Computed values

When Sb_Sn in orthorhombic O₄SnZr (Cmmm, #65) is calculated with r²SCAN, against HSE06's band edges, the depth of the donor charge transition level from the CBM is 0.44 eV and the deepest defect level measured from the nearest band edge is 0.44 eV.

Measurements on HfO2 (P21/c) find a smallest direct gap of 5.61 eV (monoclinic, powder, 300 K, diffuse reflectance). When monoclinic HfO₂ is calculated with HSE06, the calculated Eg (direct) is 5.79 eV.

When Zr (α (hcp), P63/mmc) is measured, the mean surface energy is 1.9 J/m². When the (213̄0) ω-Zr surface (P6/mmm, #191) is calculated with r²SCAN, the surface energy per unit area is 1.96 J/m2.

When Fe2GaAl (Pmmm) is calculated with r²SCAN, the volume per atom is 13.0 Å³ per atom.

When monoclinic LaO₄Ta is calculated with r²SCAN+rVV10, the theoretical density is 7.86 g/cm3, the energy above the lowest-energy combination of other phases is -54 meV per atom and the cohesive energy of the solid is 7.53 eV per atom.

We ran r²SCAN on monoclinic AlRbS₃ (Cc, #9) and found that its r2SCAN high-frequency relative permittivity is 3.30.

We ran r²SCAN on orthorhombic HoK₂MoO₈P (Ibca, #73) (remark: 4f moments left out) and found that its total magnetic moment per atom is 0.00 μ_B/atom.

When orthorhombic AsCa₃P₂Pd₂ (Cmcm, #63) is calculated with r²SCAN, the theoretical density is 4.72 g/cm3, the energy above the lowest-energy combination of other phases is 9 meV per atom, the cohesive energy of the solid is 4.17 eV per atom and the D(EF) is 0.32 per eV per atom.

When monoclinic Ag₂Ga₂STe₃ (C2, #5) is calculated with HSE06 with spin-orbit coupling where it matters, averaged at 300 K, over all directions, the ⟨mh*⟩ (HSE06) is 0.44 m_e.

We ran r²SCAN on the (101̄1) hexagonal Co₃SiTa₂ surface (P6₃/mmc, #194) and found that its surface energy per unit area is 2.86 J/m2.

When the (1 0 1̄) monoclinic PtTb₂Zn surface (P2₁/m, #11) is calculated with r²SCAN, the surface energy per unit area is 0.97 J/m2.

When PrInS2 (R-3m) is calculated with HSE06 (remark: without spin-orbit coupling), the hole Fermi surface complexity factor (HSE06) is 1.1, the smallest principal hole effective mass (HSE06) is 0.18 m_e, the HSE06-calculated hole mass mh along the highest-mass direction is 0.41 m_e, the minimum same-k energy spacing between the topmost valence band and the next near the valence band maximum in HSE06 is 1.82 eV, the assured Nv*K* for holes (HSE06) is 1.1 and the assured hole density-of-states effective mass (HSE06) is 0.30 m_e.

When 2H-CSi (P6₃mc, #186) is calculated with G0W0 with the Wannier-Mott model (from r²SCAN), the lowest direct exciton energy (G0W0+BSE) is 5.34 eV.

When the (0 6 1) orthorhombic Au₂BiCa₂ surface (Cmmm, #65) is calculated with r²SCAN+rVV10, the surface energy per unit area is 0.81 J/m2.

When the (010) surface of YMoN3 (C2/c) is calculated with r²SCAN (remark: about 0.4 eV less on a face of like energy), the E_vac − E_CBM (semilocal DFT) is 3.87 eV and the semilocal IP is 6.23 eV.

We ran band alignment (HSE06, as a correction to r²SCAN+rVV10) on the (010) surface of Na2MgSiO4 (Pc) (remark: about 0.4 eV less on a face of like energy) and found that its HSE06 driving force for water oxidation at pH 7 is 1.34 eV and its HSE06 limiting driving force for water splitting at pH 7 on the most stable surface is 1.34 eV.

We ran r²SCAN on monoclinic Ge₁₁PdTa₁₈ (C2, #5) and found that its volume per atom is 16.5 Å³ per atom.

We ran r²SCAN on the (1 1 1̄) monoclinic CaCuGe₂O₆ surface (C2/c, #15) and found that its surface energy per unit area is 0.83 J/m2.

When orthorhombic Nb₃V (Cmcm, #63) is calculated with r²SCAN, the total magnetic moment per atom is 0.00 μ_B/atom.

We ran r²SCAN on the (2 1 0) cubic AuBe₂Rh surface (Fm3̄m, #225) and found that its workfunction is 4.69 eV.

When SiTe3 (Pnma) is calculated with HSE06, the calculated Eg (direct) is 0.76 eV and the calculated Eg^SOC is 0.38 eV.

We ran r²SCAN on tetragonal Al₄NiZn (I4₁/amd, #141) and found that its bulk modulus B is 102 GPa.

When orthorhombic ordered Cd₀.₂Zn₀.₈O (Cmc2₁, #36) is calculated with HSE06+D3, the calculated electronic band gap is 2.14 eV.

When the (1 0 1̄) monoclinic CaMgO₆SrTe surface (Pc, #7) is calculated with r²SCAN, the surface energy per unit area is 1.44 J/m2.